[DFT (r2SCAN)] ordered AuI0.5Cl1.5 [#9]: mean atomic volume = 32.8 Å^3/atom
[r2SCAN+rVV10] NbNCl [P21/m]: mean atomic volume = 17.4 Å^3/atom
[r2SCAN+rVV10] LiCaH3 [#221]: mean atomic volume = 9.3 Å^3/atom
[r2SCAN+U+rVV10] MoO3·H2O [Cm]: mean atomic volume = 10.7 Å^3/atom
[DFT-PBEsol] Li2GeVO5 [#129]: mean atomic volume = 10.6 Å^3/atom
[DFT (r2SCAN)] TmBiO3 [#161]: mean atomic volume = 15.3 Å^3/atom
[DFT-PBE] Tl3Ag5Te4 [#6]: mean atomic volume = 29.6 Å^3/atom
[DFT-PBE] Rb2AgVTe4 [#70]: mean atomic volume = 38.4 Å^3/atom
[r2SCAN+rVV10] HgTa2Se4 [#44]: mean atomic volume = 26.9 Å^3/atom
[DFT-PBE] Ti2FeCu [#225]: mean atomic volume = 13.7 Å^3/atom
[r2SCAN+rVV10] Tl2Hg3S4 [#15]: mean atomic volume = 26.0 Å^3/atom [lab value: volume 25.07 Å³/atom (293 K, diffraction)]
[DFT (r2SCAN)] FePt2Ag [#123]: mean atomic volume = 15.1 Å^3/atom
[DFT (r2SCAN)] KMgSb [#129]: mean atomic volume = 31.9 Å^3/atom [lab value: volume 31.65 Å³/atom (diffraction)]
[DFT (r2SCAN)] MnCo2 [I4/mmm]: mean atomic volume = 11.6 Å^3/atom
[DFT-PBE] CsTe [#189]: mean atomic volume = 55.4 Å^3/atom
[r2SCAN+D4] Ag3BiS3 [#148]: mean atomic volume = 24.2 Å^3/atom
[DFT (r2SCAN)] GdRh6InB2 [#225]: mean atomic volume = 14.3 Å^3/atom
[DFT (r2SCAN)] zinc disulfate (ZnS2O7) [#4]: mean atomic volume = 13.2 Å^3/atom
[DFT (r2SCAN)] YNi3Sn2 [P6/mmm]: mean atomic volume = 17.5 Å^3/atom
[DFT-PBE] Nb6SiB2 [P-62m]: mean atomic volume = 15.0 Å^3/atom
[r2SCAN+D4] TiSbI3Cl4 [#147]: mean atomic volume = 37.1 Å^3/atom
[DFT (r2SCAN)] K4Ge2Os2O11 [#166]: mean atomic volume = 13.6 Å^3/atom
[r2SCANh] CuSO4 [C2/c]: mean atomic volume = 12.7 Å^3/atom [lab value: CuSO4 (Pnma): volume 11.36 Å³/atom (diffraction)]
[DFT (r2SCAN)] CuPd2VS4 [#111]: mean atomic volume = 21.6 Å^3/atom